Simulation summary

LuSi (lutetium monosilicide) (No. 62)
functional: DFT (r2SCAN)
bulk modulus K: 101 GPa

YMnSi (No. 129)
functional: DFT (r2SCAN)
bulk modulus K: 86 GPa

FePd2Be3 (No. 123)
functional: DFT (r2SCAN)
bulk modulus K: 167 GPa

Sb2C6AsF9 (No. 6)
functional: r²SCAN+rVV10
bulk modulus K: 50 GPa

Ru2MnSb (No. 123)
functional: DFT (r2SCAN)
bulk modulus K: 206 GPa

Mg2Ir2Sn (No. 127)
functional: DFT (r2SCAN)
bulk modulus K: 127 GPa

Y2MgBe4S (No. 166)
functional: DFT (r2SCAN)
bulk modulus K: 85 GPa

B2 RhZn
functional: DFT (r2SCAN)
bulk modulus K: 196 GPa

K4SrU3O12 (No. 229)
functional: r²SCAN+rVV10
bulk modulus K: 108 GPa

CrNbO4 (I41md)
functional: r²SCAN+U
bulk modulus K: 224 GPa
observed: CrNbO4 (alloy, P42/mnm): bulk modulus 180 GPa

NaLiTeO4 (P2/c)
functional: r²SCAN+rVV10
bulk modulus K: 65 GPa

KPb2 (P63/mmc)
functional: DFT (r2SCAN)
bulk modulus K: 26 GPa

Ra2CdAs2 (No. 36)
functional: r²SCAN+rVV10
bulk modulus K: 37 GPa

3C-barium ruthenate
functional: DFT (r2SCAN)
bulk modulus K: 175 GPa

EuGaSn (No. 194)
functional: DFT (r2SCAN)
bulk modulus K: 46 GPa

GdMgPt2 (No. 194)
functional: DFT-PBE
bulk modulus K: 107 GPa

Pd4CuHg2Sn (Cmmm)
functional: DFT (r2SCAN)
bulk modulus K: 136 GPa

Mn2AlB2 MAB phase (Cmmm), no spin
functional: DFT (r2SCAN)
bulk modulus K: 258 GPa

Pb3Ta2Sb2O13 (No. 8)
functional: DFT (r2SCAN)
bulk modulus K: 136 GPa

BeAlB2 (No. 160)
functional: DFT (r2SCAN)
bulk modulus K: 131 GPa

TmMg3 (No. 194)
functional: DFT-PBE
bulk modulus K: 41 GPa

HfGa4 (No. 139)
functional: DFT-PBE
bulk modulus K: 85 GPa

Cs2KRuF6 (No. 225)
functional: DFT (r2SCAN)
bulk modulus K: 40 GPa

La3Cr4O12 (Pmmm)
functional: DFT-PBE
bulk modulus K: 183 GPa